Simulation summary

Within DFT-r2SCAN, Cu2WTe2Se2 (space group Fmm2) is found to have a formation energy of -0.25 eV/atom. Within DFT-r2SCAN, As7Mo10 (space group Pm, monoclinic) is found to have a formation energy of -0.15 eV/atom. CLa32Te23 (space group I-4, tetragonal) (no spin) was studied in r²SCAN+rVV10, where its formation energy equals -1.48 eV/atom. CoSi4 (space group P4/mmm, tetragonal) was studied in DFT-r2SCAN, where its formation energy equals -0.09 eV/atom. Hf3N2P2 (space group R-3m, rhombohedral) was studied in DFT-r2SCAN, where its formation energy equals -1.62 eV/atom. Within DFT-HSE06, HoGa2 (space group Imma) is found to have a formation energy of -0.69 eV/atom. Zr14C10O2N3 (space group P-3m1) was studied in DFT-r2SCAN, where its formation energy equals -1.47 eV/atom. Within r²SCAN+rVV10, Al13Na3Te20 (space group R3, rhombohedral) is found to have a formation energy of -0.61 eV/atom. As33Ga38 (space group P31m, trigonal) was studied in r²SCAN+rVV10, where its formation energy equals -0.34 eV/atom. Within r²SCAN-L, Ag6Ba2Cd8Pt3 (space group R-3m, rhombohedral) is found to have a formation energy of -0.30 eV/atom. Within DFT-PBEsol, Ag2Hf3Os2 (space group I4/mmm, tetragonal) is found to have a formation energy of -0.37 eV/atom. Mg3(PO4)2 (space group P21/c) was studied in HSEsol, where its formation energy equals -2.79 eV/atom. When Mg3(PO4)2 (farringtonite, P21/c) is measured, the formation enthalpy is -3780.7 kJ/mol (298 K). Ba4Cs2CuGe4Si25Zn4 (space group I-4, tetragonal) was studied in DFT-r2SCAN, where its formation energy equals -0.20 eV/atom. BeS4Zn3 (space group R3m, rhombohedral) was studied in DFT-r2SCAN, where its formation energy equals -1.00 eV/atom. Within r²SCAN+U, CuIn11O48W12 (space group Fmmm, orthorhombic) is found to have a formation energy of -2.03 eV/atom. Within r²SCAN+rVV10, O4Sr2Ta (space group I4/mmm, tetragonal) is found to have a formation energy of -3.12 eV/atom. Within DFT-HSE06, Bi2O3 (space group I213) is found to have a formation energy of -1.02 eV/atom. Experimentally, Bi2O3 (monoclinic, P21/c) has a formation enthalpy of -574 kJ/mol, or -1.19 eV/atom (298 K). Within DFT-r2SCAN, F4FrLa (space group Pnma, orthorhombic) is found to have a formation energy of -3.94 eV/atom. Within DFT-r2SCAN, antimony pentoxide (space group C2/c, monoclinic) is found to have a formation energy of -1.42 eV/atom. Experiment gives Sb2O5 (C2/c) a formation enthalpy of -971.9 kJ/mol (298 K). Within DFT-r2SCAN, GaLi5Mg6Na4O32Sb8 (space group I-4, tetragonal) is found to have a formation energy of -2.05 eV/atom. Within HSEsol, K5Pb3CuI12 (space group P1) is found to have a formation energy of -1.08 eV/atom. Within r²SCAN+D4, AsTe4Ti (space group Cmc21, orthorhombic) is found to have a formation energy of -0.34 eV/atom. Within DFT-r2SCAN, AgCsKO4P (space group Pnma, orthorhombic) is found to have a formation energy of -2.00 eV/atom. Within DFT-r2SCAN, rhenium(VII) oxide (space group P21/m, monoclinic) is found to have a formation energy of -1.60 eV/atom. In experiments on Re2O7 (P212121), the formation enthalpy is -1240 kJ/mol, or -1.428 eV per atom.